Calculated properties

compound	symmetry	case	method	remark	result	measured
C3Ge2Si	P3m1	-	HSE06	-	theoretical VBM–CBM gap 2.2 eV	-
CoHf₅	P4/mmm, #123	-	PET-OMat-S (machine-learned potential)	-	elastic constant C44 54.88 GPa; Poisson's ratio ν_H in the Hill approximation 0.311; polycrystalline longitudinal sound velocity 3.559 km s⁻¹; transverse wave speed c_T in a polycrystalline solid 1.864 km s⁻¹; Debye temperature from elastic wave velocities 228.6 K	-
L12 Ir₃Ta	-	at 8 GPa	HSE06	-	density of electronic states g(E) within roughly 0.2 eV on either side of the Fermi level 0.210 states/eV per atom; average v_F 8.682 10⁵ m/s	-
Ca2BiSbO6	R-3	at 2 GPa	PBEsol	-	low-frequency dielectric constant 22	-
Al₃In₄NP₆	R3m, #160	-	GFN1-xTB (tight binding)	-	mean atomic volume 23 A^3/atom	-
CoBa₃O₆	C2/m, #12	-	r2SCAN+rVV10	-	density of electronic states g(E) within roughly 0.2 eV on either side of the Fermi level 0.406 states/eV per atom; spin polarization around the Fermi energy -99.89 %; maximum local spin moment 1.823 μB	-
HgAu₂SiSe₄	I4̄2m, #121	-	BEEF-vdW	-	formation energy -0.1 eV atom⁻¹	-
AlCu₂Ti	Fm3̄m, #225	under biaxial strain of +2% in the (110) plane	r2SCAN+D3(BJ)-ATM	-	mean atomic volume 14 A^3/atom	unstrained AlCu2Ti (Fm-3m): volume 13.66 Å³/atom (diffraction)
CuCoRhTa	F4̄3m, #216	-	PBEsol	-	theoretical VBM–CBM gap 0.0 eV	-
Ir₂HfSc₂	P3̄m1, #164	-	LDA	without LO-TO splitting	highest-frequency Γ mode without LO–TO splitting 265 1/cm	-
Zn₅Y	P6/mmm, #191	-	PBEsol	-	density of electronic states g(E) within roughly 0.2 eV on either side of the Fermi level 0.323 states/eV per atom; free-carrier plasma energy averaged over all directions 5.086 eV; in-plane Drude plasma frequency 4.778 eV; bare c-axis plasma frequency ω_p,c 5.652 eV; ⟨ρλ⟩ (orientational average) 14.24 10⁻¹⁶ Ω m²; ρλ figure of merit for basal-plane transport 15.23 10⁻¹⁶ Ω m²	-
AlAgAu₂	P4/mmm, #123	cell parameters taken from Au₂AgZn	HSE06	-	theoretical VBM–CBM gap 0.0 eV	-
RhCuLaGe₂	I4̄m2, #119	-	PET-OMat-S (machine-learned potential)	-	Voigt–Reuss–Hill shear modulus 40.86 GPa; VRH-averaged elastic modulus E 107.7 GPa; elastic constant C11 152.8 GPa; elastic constant C12 57.96 GPa; elastic constant C13 81.80 GPa; elastic constant C33 138.7 GPa	-
graphite (C)	P63/mmc	-	rVV10	-	frequency of the lowest Γ-point optical mode (negative values denote imaginary frequencies) 55.30 1/cm	-
rhombohedral MoS₂	-	sheared by +1.2% between the [11̄00] and [0001] axes	HSE06+D3	without LO-TO splitting	highest-frequency Γ mode without LO–TO splitting 495 1/cm	unstrained MoS2 (P63/mmc): highest zone-centre phonon 470 cm⁻¹ (300 K, infrared reflectivity)
BaTe	Pm-3m	-	vdW-DF-cx	-	theoretical VBM–CBM gap 0.8 eV	-
AlGaN₂	P4/nmm, #129	under biaxial strain of +1.6% in the (001) plane, other dimensions fixed	revTPSS	-	theoretical VBM–CBM gap 1.8 eV	-
MnBa₂O₂Cl₂	I4/mmm, #139	cell parameters taken from Sr₂MnO₂Cl₂	LDA+U	-	density of electronic states g(E) within roughly 0.2 eV on either side of the Fermi level 0.040 states/eV per atom; spin polarization around the Fermi energy 51.62 %; maximum local spin moment 4.487 μB	-
Au₂ZrSr	P4/mmm, #123	cell parameters taken from SrZrPd₂	r²SCAN	without LO-TO splitting	highest-frequency Γ mode without LO–TO splitting 171 1/cm	-
Sc2RuCo3	R-3m	-	PBEsol	-	formation energy -0.4 eV atom⁻¹	-
InAuRhY	Pmmm, #47	-	PBEsol	-	formation energy -0.6 eV atom⁻¹	-
NiVCaSb₂	F222, #22	-	r²SCAN	-	net magnetization 0.4 μB/atom	-
AlTlCu₂SeS₃	P1, #1	-	r²SCAN	doubtful: the gap is so narrow that the bands may be inverted	electron effective mass 0.09 m_e	-
ZrNaPO₅	C2/c, #15	-	PBEsol	-	formation energy -2.8 eV atom⁻¹	-